Crystal, Space group, Case, Theory, Average volume per atom [A^3/atom], lab value
LuAlO3, "P3m1, #156", -, DFT-PBEsol, 11, -
InS, "C2/m, #12", -1% (001) biaxial strain, r2SCAN+rVV10, 24, unstrained InS (Pnnm): volume = 23.29 Å³/atom (diffraction)
In5AlAs6, Cm, +1.5% uniaxial strain along [100], DFT (r2SCAN), 28, -
ScLaLuAlO6, R3, -, SevenNet-l3i5 (machine-learned potential), 12, -
Nb2Ti3HfN6, "P3m1, #156", at a pressure of 2 GPa, DFT (r2SCAN), 10, -
Ge2Ga2O5, "P-3m1, #164", -, rVV10, 12, -
Al10MoW, "P312, #149", under uniaxial strain of +0.5% in the [1-100] direction, DFT-PBE, 16, -
AlCsSe2, "Fd-3m, #227", -, WC, 38, -
Ta5Zr2TiSi4, "Cmm2, #35", under uniaxial strain of -1% in the [010] direction, DFT (r2SCAN), 17, -
AgPtTa3W3, "Pmmm, #47", -, DFT-PBEsol, 16, -
rock-salt KF, -, -, DFT (LDA), 17, volume = 19.11 Å³/atom (diffraction)
CuPt2Co6Fe5, "P4mm, #99", -, DFT-PBEsol, 12, -
CdPdHf4, "C2/m, #12", under uniaxial strain of -3% in the [010] direction, SevenNet-l3i5 (machine-learned potential), 21, -
PbGe7, "P3m1, #156", at a pressure of 4 GPa, PET-OMAD-S (machine-learned potential), 23, -
Co3Cu, "P-6m2, #187", -, PET-OMat-S (machine-learned potential), 11, -
Pt5Ge2Si3, "P4/mmm, #123", -, DFT-PBEsol, 15, -